Calculated properties

When Li2CdIn (space group F-43m, No. 216) is calculated with DFT (PBEsol), the density of states within about 0.2 eV of the Fermi level is 0.254 states/eV per atom, the mean Fermi velocity is 10.93 10⁵ m/s, the Drude plasma energy (mean over directions) is 6.705 eV and the resistivity times mean free path, ρλ (mean over directions) is 12.43 10⁻¹⁶ Ω m².

When NbRh2Al3 (space group P4/mmm, No. 123) (+2% biaxial strain in (001), no Poisson relaxation) is calculated with DFT (r2SCAN), the lowest optical phonon at the zone centre (negative if imaginary) is 107.9 cm⁻¹.

When Sn3S4Se2 (space group C2/m, No. 12) (ε_[010] = -3%, uniaxial) is calculated with r²SCAN+D3(BJ), the lattice constant a is 13.99 Å, the lattice constant b is 3.605 Å, the lattice constant c is 8.860 Å, the density is 4.957 g/cm³, the mean distance to the nearest neighbour is 2.587 Å and the shortest distance from Se to its first shell of neighbours is 2.656 Å.

In experiments on CdAs2O6 (P-31m), the volume is 10.91 Å³/atom (293 K, diffraction). We ran r²SCAN-L on cadmium metaarsenate (space group P-31m, No. 162) and found that its volume is 11.3 Å³/atom.

We ran SevenNet-l3i5 (machine-learned potential) on CaNi4O8 (space group R-3m) (+1.5% biaxial strain in the (0001) plane, other dimensions held) (remark: without LO-TO splitting) and found that its top optical phonon is 539 cm-1.

In experiments on TaNO (C2/m), the smallest direct gap is 2.59 eV (powder, optical). When TaNO (space group I41md) is calculated with hybrid DFT (HSE06), the computed smallest direct gap is 3.075 eV.

When Sc3S4 (space group I4/mmm) is calculated with DFT (r2SCAN), the volume is 19.7 Å³/atom.

When YTlTe2 (space group R-3m, No. 166) is calculated with DFT (r2SCAN), the volume is 35.0 Å³/atom.

When Hg4SeTe3 (space group P-4m2, No. 115) is calculated with DFT (PBEsol), the energy of formation is -0.16 eV/atom.

When KRbS (space group P63/mmc) is calculated with DFT (r2SCAN), the volume is 31.1 Å³/atom.

We ran DFT (r2SCAN) on AuRhO2 (space group P6_3/mmc, No. 194) and found that its mean electron mass is 0.55 m_e.

We ran DFT (PBEsol) on Zr2RuIn (space group P4/mmm, No. 123) and found that its density of states within about 0.2 eV of the Fermi level is 0.800 states/eV per atom and its mean Fermi velocity is 2.676 10⁵ m/s.

We ran G0W0+BSE on lanthanum zirconium oxide (space group C2/m, No. 12) and found that its refractive index at 589 nm with excitons is 1.997.

When 2Ha-tantalum(IV) selenide (ε_[1-100] = +1.6%, uniaxial) is calculated with r²SCAN+D3(BJ), the mean transverse strain is -0.327 %.

When LiPS (space group P21/m) is calculated with DFT (r2SCAN), the volume is 18.9 Å³/atom.

We ran hybrid DFT (HSE06) on BaAuSn (space group Imm2) and found that its density of states within about 0.2 eV of the Fermi level is 0.274 states/eV per atom.

When ZrV2N3 (space group P4/mmm, No. 123) is calculated with PET-OMat-S (machine-learned potential), the volume is 10.1 Å³/atom.

When Ca2Sn2SbP (space group P4mm, No. 99) is calculated with PET-MAD-S 1.6 (machine-learned potential), the elastic constant C44 is 17.01 GPa, the Poisson's ratio (Hill average) is 0.267, the longitudinal speed of sound in a polycrystal is 3.977 km/s, the transverse speed of sound in a polycrystal is 2.243 km/s and the elastic Debye temperature is 243.0 K.

We ran DFT (LDA) on LiHBrI (space group Pm, No. 6) (remark: doubtful: it includes the strain energy of another functional's geometry) and found that its energy of formation is -0.92 eV/atom.

When SrBr2 (space group Fm-3m) (on the lattice of BaBr2) is calculated with TASK, the computed band gap is 6.93 eV.

When Si7Ge9 (space group P3m1, No. 156) (ε_[0001] = +0.8%, uniaxial) is calculated with DFT (PBEsol), the lowest optical phonon at the zone centre (negative if imaginary) is 36.70 cm⁻¹.

When awaruite (Ni3Fe) (ε_[110] = -3%, uniaxial) is calculated with hybrid DFT (HSE06), the computed band gap is 0.00 eV.

When Hg2Zn3Se4Te (space group R3m, No. 160) (+1% biaxial strain in (0001), no Poisson relaxation) is calculated with DFT (r2SCAN), the lowest optical phonon at the zone centre (negative if imaginary) is 18.16 cm⁻¹.

We ran PBE0 on In2GaAlP3Bi (space group Cm, No. 8) and found that its computed smallest direct gap is 1.084 eV.